Simulation summary

Compound & Symmetry & System & Functional & Remark & Result & measured \\
\hline
HfSnSi2O8 & I-4m2 & - & PBE & - & calculated energy band gap 2.66 eV & - \\
Au9HgSn2 & C2 & +3% biaxial strain in the (001) plane, other dimensions held & LDA & - & N(E) within ~0.4 eV of E_F 0.305 states/eV per atom & - \\
NbMoS3Se & P3m1 & uniaxial strain ε = +0.5% along [1-100] & PBE & - & N(E) within ~0.2 eV of E_F 0.447 states/eV per atom & - \\
4H-silicon & - & - & PET-MAD-S 1.6 (machine-learned potential) & - & average volume per atom 20.2 Å³ per atom & Si (Fd-3m): volume = 20.02 Å³/atom (298 K, diffraction) \\
Eu2SeTe & R-3m & -0.8% biaxial strain in the (0001) plane & SevenNet-l3i5 (machine-learned potential) & - & E_strained − E_unstrained 0.682 meV per atom; mean biaxial stress (tension positive) -0.427 GPa & - \\
Sn2GeSi & P3m1 & +1.5% biaxial strain in the (0001) plane & LAK & - & E_strained − E_unstrained 5.217 meV per atom; mean biaxial stress (tension positive) 1.879 GPa & - \\
Pb2SnTiO6 & Pmm2 & - & PBE & - & E_f -1.83 eV per atom & - \\
Ge7Si3 & R3m & 1 GPa & LDA & - & average volume per atom 20.8 Å³ per atom & - \\
K4HI3 & P4/mmm & - & PBE+D3 & - & average volume per atom 40.7 Å³ per atom & - \\
In2GaAsSb2 & Imm2 & uniaxial strain ε = +0.75% along [010] & PBE & - & average volume per atom 32.0 Å³ per atom & - \\
ZnSnS2 & P4mm & - & LDA & - & average volume per atom 20.9 Å³ per atom & - \\
Pb4SSeTe2 & Pm & - & rVV10 & - & average volume per atom 33.3 Å³ per atom & - \\
ZrTi4Nb3N8 & R3m & - & r2SCAN & - & unit cell dimension a 3.063 Å; lattice constant c 60.64 Å; ρ 6.808 g/cc; average nearest-neighbor distance 2.150 Å; shortest bond length from Nb to its first coordination sphere 2.203 Å; longest Nb–neighbour distance in the first coordination sphere 2.216 Å & - \\
LiPtInGa & F-43m & - & LDA & - & average volume per atom 15.4 Å³ per atom & - \\
ScInN2 & C2/m & (001) plane strained biaxially by +1% & PBEsol & doubtful & harmonic mean of the directional hole effective masses 0.641 m_e & - \\
CrPO5 & P4/n & - & MACE-MPA-0 (machine-learned potential) & doubtful: it relaxed to a cell whose proportions differ from the given one's by over 8% & elastic stiffness constant C11 82.06 GPa; elastic stiffness constant C12 50.45 GPa; elastic stiffness constant C13 3.86 GPa; elastic stiffness constant C33 0.06 GPa; elastic stiffness constant C44 2.98 GPa & - \\
SnAl2 & Immm & (010) plane strained biaxially by -0.8% & PET-OMAD-S (machine-learned potential) & - & E_strained − E_unstrained 0.703 meV per atom; mean biaxial stress (tension positive) -0.691 GPa & - \\
AuCuNiSn & F-43m & - & TPSS & doubtful: it includes the strain energy of another functional's geometry & E_f 0.04 eV per atom & - \\
MgZnO2 & P3m1 & (0001) plane strained biaxially by +1% & LDA & - & lowest optical-branch frequency at the BZ center (negative for an imaginary mode) 138.3 1/cm; mean high-frequency relative permittivity 3.736 & - \\
TaVC2 & R-3m & - & AM05 & - & calculated energy band gap 0.00 eV & - \\
SnGe2SiO8 & Immm & - & SevenNet-0 (machine-learned potential) & - & lowest optical-branch frequency at the BZ center (negative for an imaginary mode) -144.0 1/cm & - \\
BiSbSeTe2 & - & 2D sheet, under an in-plane biaxial strain of +2% & HSE06 & - & calculated energy band gap 0.97 eV & - \\
Fe2OSe & R-3m & - & PBE+U & - & N(E) within ~0.2 eV of E_F 0.625 states/eV per atom; average band velocity magnitude at E_F 2.125 10⁵ m/s; spin polarization around the Fermi energy -58.97 %; maximum site-projected spin moment 3.543 μB & - \\
WMoO6 & P4cc & -1.5% biaxial strain in the (001) plane & r2SCAN & - & unit cell dimension a 5.120 Å; lattice constant c 8.102 Å; ρ 5.877 g/cc; average nearest-neighbor distance 1.807 Å; shortest bond length from Mo to its first coordination sphere 1.705 Å; longest Mo–neighbour distance in the first coordination sphere 1.888 Å & - \\